Crystal  Space group  System  Theory  Remark  Result  experimental value
hexagonal FeCo9  No. 187  at 6 GPa  PBE  -  lattice constant a 2.467 Å; length of lattice vector c 20.11 Å; calculated density 9.188 g/cm³; avg. NN distance r_NN 2.449 Å; shortest Co nearest-neighbour distance 2.445 Å; longest Co–neighbour distance in the first coordination sphere 2.520 Å  -
chalcopyrite CuGaSe2  I-42d  at 4 GPa  r2SCAN  -  volume 20.7 Å³/atom  CuGaSe2 (I-42d) at ambient pressure: volume = 21.76 Å³/atom (293 K, diffraction)
trigonal InScAl2N4  No. 156  -  revPBE  -  theoretical energy band gap 1.71 eV  -
6H-barium titanate  -  -2% uniaxial strain along [0001]  PBE  -  lattice constant a 5.789 Å; length of lattice vector c 13.77 Å; calculated density 5.814 g/cm³; avg. NN distance r_NN 2.141 Å; shortest O nearest-neighbour distance 1.958 Å; longest O–neighbour distance in the first coordination sphere 2.006 Å  unstrained BaTiO3 (hexagonal, P63/mmc): a = 5.735, c = 14.05 Å, density = 5.8 g/cm³
L10 TiGa  No. 123  +2.4% biaxial strain in the (001) plane, other dimensions held  PBEsol  -  avg. NN distance r_NN 2.805 Å; shortest Ga nearest-neighbour distance 2.805 Å; longest Ga–neighbour distance in the first coordination sphere 2.843 Å  -
monoclinic GaSn11  No. 8  -2.4% biaxial strain in the (001) plane  MACE-MPA-0 (machine-learned potential)  -  strain energy per atom 7.913 meV/atom; average in-plane stress (σ_xx + σ_yy)/2 (tensile > 0) -1.978 GPa  -
rhombohedral Li7Cu2N3  No. 166  -  PBE+D3  -  frequency of the lowest Γ-point optical mode (negative values denote imaginary frequencies) -200.7 1/cm  -
Zn3S2Te  P3m1  -  LDA  -  stiffness matrix element C33 135.9 GPa; stiffness matrix element C44 26.63 GPa  -
Rh2O3(II)-type gallium oxide  -  +2.4% biaxial strain in the (001) plane  HSE06@PBE  -  theoretical energy band gap 3.59 eV  unstrained Ga2O3 (β, C2/m): band gap = 4.7 eV
cubic TiSi3Ge4  No. 215  -  LDA  -  frequency of the lowest Γ-point optical mode (negative values denote imaginary frequencies) 67.57 1/cm  -
TaWCo3Cu  R3m  +0.5% biaxial strain in the (0001) plane  LDA  -  strain perpendicular to the (0001) plane -0.393 %  -
trigonal In8Te3Se3S2  No. 156  -1.2% uniaxial strain along [1-100]  HSE06@PBE  -  theoretical energy band gap 0.69 eV  -
cubic Mg3CuO4  No. 221  -  LDA  -  DOS near E_F (about ±0.2 eV) 0.164 states/eV per atom; arithmetic mean of the Voigt and Reuss shear moduli 123.7 GPa; isotropic Young's modulus in the Voigt–Reuss–Hill (VRH) scheme 302.2 GPa; stiffness matrix element C11 341.3 GPa; stiffness matrix element C12 100.8 GPa; stiffness matrix element C44 126.1 GPa  -
trigonal TaMoS3Se  No. 156  -0.5% biaxial strain in the (0001) plane  r²SCAN+D3(BJ)  -  volume 19.1 Å³/atom  -
monoclinic PdNi3SiGe3  No. 6  -  PBEsol  -  DOS near E_F (about ±0.2 eV) 0.306 states/eV per atom  -
trigonal VSnS4  No. 164  +0.5% uniaxial strain along [1-100]  PBE+D3(BJ)  -  magnetic moment per atom 0.17 μB per atom  -
CsSnI2Br perovskite  P4/mmm  -1% uniaxial strain along [100]  PBEsol  -  volume 43.6 Å³/atom  -
tetragonal Pb2SnTiO6  No. 123  -  PBEsol  -  volume 12.8 Å³/atom  -
tetragonal Hf2ZrTiS8  No. 82  -  r2SCAN  doubtful: it includes the strain energy of another functional's geometry  formation energy -1.48 eV/atom  -
WReS3Se  -  2D form, +3% uniaxial strain in its plane, at right angles to a shortest lattice vector, other dimensions held  PBE  doubtful: the cell may not be fully relaxed  work function φ 4.03 eV  -
orthorhombic Li3TaO4 (lithium orthotantalate)  No. 31  -  PBEsol  -  volume 11.1 Å³/atom  Li3TaO4 (C2/c): volume = 9.39 Å³/atom (diffraction)
trigonal SnSTe  No. 156  at 4 GPa  PBE+D3(BJ)  -  DOS near E_F (about ±0.4 eV) 0.401 states/eV per atom  -
orthorhombic WNBr  No. 65  -  MS2  -  theoretical energy band gap 0.00 eV  -
WMo3Se3S3Te2  Pm  +3% biaxial strain in the (001) plane  vdW-DF-cx  doubtful: the gap is so narrow that the bands may be crossed or inverted  theoretical direct band gap 0.478 eV  -